According to TM, Y4CN (Imma) has a DOS near EF (about ±0.4 eV) of 0.816 states/eV per atom.

At the r²SCAN level, Nb5W2 (I4/mmm) shows a DOS near EF (about ±0.2 eV) of 0.931 states/eV per atom.

According to PET-OMat-S (machine-learned potential), a neutral Pd vacancy (site 4 of 4) in Pd9Au2Ag (P4/mmm) (24-atom cell, from the pure elements) has a defect formation energy of 1.1 eV.

According to PBEsol, neutral V_Sc in Sc6Sn2O (Fm-3m, cubic) (36-atom cell) has a DOS near EF (about ±0.4 eV) of 1.103 states/eV per atom.

According to MACE-MPA-0 (machine-learned potential), Ir3Ni (I4/mmm) has a formation enthalpy of 0.0 eV per atom.

According to HSE06, La4O (R-3m, rhombohedral) has a DOS near EF (about ±0.4 eV) of 0.909 states/eV per atom.

According to r2SCAN+SOC, Ag_Pt (next to 4 Mg and 8 Pt) in MgPt3 (Cmmm, orthorhombic) (2.78% Ag) has a DOS near EF (about ±0.4 eV) of 0.610 states/eV per atom.

At the PET-OMat-S (machine-learned potential) level, MgGa2Al2(100) (I4/mmm, tetragonal) (4.1 Å film) shows a surface formation energy of 0.7 J m-2.

At the r2SCAN+D3(BJ) level, Se substituting for S in KN2O2SF5 (P21/m) (1 in 4) (remark: doubtful) shows a unit cell dimension c of 10.64 Å.

According to PBEsol, Sc3Co2Zn(101) (P4/mmm, tetragonal) (11.8 Å film) has a workfunction of 3.7 eV.

According to HSE06, Sc_W in hexagonal tungstia (P6/mmm, hexagonal) (1 in 6) (remark: doubtful: the moment doesn't fit the electron count, so bands are partly filled on this k-mesh) has a calculated largest energy gap near the Fermi level of 0.767 eV, a calculated occupied-unoccupied gap of 0.000 eV, a net μ_spin per cell of 0.500 μB and a largest on-site spin moment of 0.344 μB. Experiment gives WO3 (P6/mmm) a band gap of 2.81 eV (nanostructure, UV-vis diffuse reflectance).

At the PBEsol level, Rb2TiBr4I2 (C2/m) shows a calculated bandgap of 1.1 eV.

According to BEEF-vdW, neutral Si_i in ordered Sn0.25Si0.75 (P3m1, trigonal) (48-atom cell) has a DOS near EF (about ±0.4 eV) of 0.111 states/eV per atom.

According to TM, an isolated sheet of germanium diarsenide (GeAs2) (Pbam, orthorhombic) (1 layer) has a conduction band minimum below the vacuum level of 3.9 eV.

According to optB88-vdW, ordered MoS0.5SeTe0.5 (P-6m2, hexagonal) (remark: doubtful: it includes the strain energy of another functional's geometry) has a formation enthalpy of -0.6 eV per atom.

At the PBEsol level, NpSn3 (P4/mmm, tetragonal) shows a DOS near EF (about ±0.4 eV) of 1.782 states/eV per atom and a largest on-site spin moment of 3.660 μB. When NpSn3 (Pm-3m) is measured, the ordered moment is 0.28 μB (for Np).

At the SCAN+rVV10 level, Sc4Pd4SnPb (P4/m, tetragonal) shows a DOS near EF (about ±0.4 eV) of 0.466 states/eV per atom.

According to PBEsol, ordered Hf0.375Zr0.625N (P3m1, trigonal) has a formation enthalpy of -1.9 eV per atom.

According to MACE-MPA-0 (machine-learned potential), Bi2C3N6 (R-3c, rhombohedral) has a formation enthalpy of 0.1 eV per atom.

At the PBEsol level, Fe substituting for Co in B2 CoGa (Pm-3m) (1 in 16) shows a lattice parameter a of 2.840 Å, an average nearest-neighbor distance at the 8-coordinate dopant site of 2.451 Å and a change in cell volume per atom of 0.009 %.

According to HSE06, neutral In_Co (9-fold site) in La3Co2In4 (P3, trigonal) (27-atom cell, from the pure elements) (remark: doubtful: it includes the strain energy of another functional's geometry) has a defect formation energy of -0.4 eV.

According to r²SCAN, IrIn3(110) (Pnma, orthorhombic) (11.1 Å film) has a surface formation energy of 0.9 J m-2.

According to PBEsol, a (110)-oriented slab of SrZrPt2 (about 10 Å thick (on the ordered crystal's own axes), with La for the outermost Sr) has a workfunction of 3.2 eV.

According to PET-OMat-S (machine-learned potential), BaSrCoVO6 (F-43m, cubic) has an elastic-constant Debye temperature TD of 545.7 K.

At the BEEF-vdW level, columbite-type tin(IV) oxide(110) (11.0 Å film) shows a conduction band minimum below the vacuum level of 6.1 eV. In the lab, SnO2 (P42/mnm) shows an electron affinity of 4.5 eV.

According to MS1, ordered Zn0.125Hg0.875Se0.5Te0.5 (P3m1, trigonal) (remark: doubtful: it includes the strain energy of another functional's geometry) has an excess enthalpy over a mechanical mixture of P3m1 Zn2SeTe and P3m1 Hg2SeTe of 6.778 meV atom⁻¹.

At the DD-PBE0 level, S_Br in BeCu2Br4 (I-42m, tetragonal) (1 in 20) shows a calculated largest energy gap near the Fermi level of 2.555 eV, a calculated occupied-unoccupied gap of 1.737 eV, a net μ_spin per cell of 1 μB and a largest on-site spin moment of 0.278 μB.

According to HSE06, Zn_In in La3InGe (Fmmm, orthorhombic) (1 in 6) has a DOS near EF (about ±0.4 eV) of 0.643 states/eV per atom.

At the PET-MAD-S 1.6 (machine-learned potential) level, ordered YTe0.125Se0.125S0.75 (Immm, orthorhombic) shows a G_VRH of 41.22 GPa, a modulus of elasticity (Hill average) of 106.0 GPa, a highest Γ-point phonon frequency of the simulation cell of 339.4 1/cm, an excess enthalpy over a mechanical mixture of Cmmm Y4SeS3 and Cmmm Y4TeS3 of 4.793 meV atom⁻¹, a ν_VRH of 0.286 and a longitudinal wave speed cL in a polycrystal of 5.183 km/s.

At the vdW-DF2 level, Cd5InHg2Zn4S12 (P3m1, trigonal) (far pair) shows a calculated largest energy gap near the Fermi level of 0.234 eV and a calculated occupied-unoccupied gap of 0.000 eV.

According to LAK, ordered Ru5Si0.5Ge0.5 (C2/m, monoclinic) (remark: doubtful: it includes the strain energy of another functional's geometry) has a formation enthalpy of 0.1 eV per atom.

According to r²SCAN, Si_Al in Ca4Zn2Al (R-3m, rhombohedral) (1 in 4) has a lattice parameter a of 5.152 Å, a unit cell dimension c of 25.48 Å, an average nearest-neighbor distance at the 14-coordinate dopant site of 3.353 Å and a change in cell volume per atom of -0.534 %.